{"compound": "wurtzite zinc oxide", "system": "biaxially strained by +1.6% in the (0001) plane", "method": "PBEsol+U", "m_e* [m0]": 0.17, "measured": "unstrained ZnO (P63mc): electron mass = 0.3 m_e"}
{"compound": "B2 CoAl", "space_group": "Pm-3m", "method": "GGA-PBE", "mean atomic volume [Å³ per atom]": 11.6}